DFT results

crystal; space group; system; expt.; theory; remark; highest phonon wavenumber at q = 0 (without LO–TO splitting) [cm-1]
ordered AlP₀.₅Sb₀.₅; P3m1, trigonal; in the Al₂AsSb lattice; -; r²SCAN; without LO-TO splitting; 388
SnSi7; Amm2; -; -; r²SCAN; without LO-TO splitting; 495
NaMgAs; P4/nmm; +1.2% biaxial strain in the (001) plane; -; PBE; without LO-TO splitting; 297
PdNi₃Si₄; Pm, monoclinic; -; -; SevenNet-l3i5 (machine-learned potential); without LO-TO splitting; 381
Fe₃Ga; Fm-3m, cubic; in the Fe₃Si lattice; -; PET-OMat-S (machine-learned potential); without LO-TO splitting; 306
SrAu₂; P6/mmm, hexagonal; biaxially strained by -1% in the (0001) plane; -; PET-OMAD-S (machine-learned potential); without LO-TO splitting; 139
CsCl-type cesium bromide; -; -; highest zone-centre phonon 76.39 cm⁻¹ (measured phonon dispersion); PET-MAD-S 1.6 (machine-learned potential); without LO-TO splitting; 70
CsBMo₂O₈; P-3m1, trigonal; -; -; SevenNet-l3i5 (machine-learned potential); without LO-TO splitting; 1010
Cd₂HfO₄; Pbam, orthorhombic; -; -; SevenNet-l3i5 (machine-learned potential); without LO-TO splitting; 636
Na₄CrPtF₁₂; R-3m, rhombohedral; -; -; PET-OMat-S (machine-learned potential); without LO-TO splitting; 668
Cd₂Hg₃Se₃Te₂; R3m, rhombohedral; -; -; Stillinger-Weber (force field); without LO-TO splitting; 241
hafnium disulfide; P-3m1, trigonal; in the HfSe₂ lattice; unstrained HfS2 (P-3m1): highest zone-centre phonon 336 cm⁻¹ (single crystal, Raman scattering); r2SCAN+rVV10; without LO-TO splitting; 309
barium disilicide; P-3m1, trigonal; in the CaSi₂ lattice; BaSi2 (orthorhombic, Pnma): highest zone-centre phonon 486 cm⁻¹ (film, Raman microscopy); MACE-MPA-0 (machine-learned potential); without LO-TO splitting; 487
ZrSiC₂; P3m1, trigonal; -; -; r²SCAN; without LO-TO splitting; 860
LaScAl2O6; I-42m; -; -; SevenNet-l3i5+D3(BJ) (machine-learned potential); without LO-TO splitting; 740
KLaSn₂O₆; P4/mmm, tetragonal; -; -; r²SCAN; without LO-TO splitting; 760
Zn₄S₂SeTe; P3m1, trigonal; -; -; PBEsol; without LO-TO splitting; 328
Bi2Te2Se; -; sheet, +2% biaxial strain in its plane; -; PBEsol; without LO-TO splitting; 152
wurtzite BP; P63mc; at 5 GPa; BP (zinc blende, F-43m) at ambient pressure: highest zone-centre phonon 794 cm⁻¹ (300 K, Raman scattering); r²SCAN; without LO-TO splitting; 838
ZrTiIr4; F-43m; -; -; PET-OMAD-S (machine-learned potential); without LO-TO splitting; 280
BaCoHfO₄; I4mm, tetragonal; -; -; PET-OMat-S (machine-learned potential); without LO-TO splitting; 590
magnesium metasilicate; C2/m, monoclinic; -; MgSiO3 (R-3): highest zone-centre phonon 802 cm⁻¹ (powder, 293 K, Raman spectroscopy); rigid-ion Morse (force field); without LO-TO splitting; 924
vacancy-ordered double perovskite cesium hexachloropalladate(IV); -; in the Cs₂PdBr₆ lattice; unstrained Cs2PdCl6 (Fm-3m): highest zone-centre phonon 338 cm⁻¹ (powder, far-infrared ATR peak); r²SCAN; without LO-TO splitting; 325
zinc-blende CdTe; F-43m; +1% uniaxial strain along [111], other dimensions held; unstrained CdTe (F-43m): highest zone-centre phonon 141 cm⁻¹ (Raman scattering); PBEsol; without LO-TO splitting; 139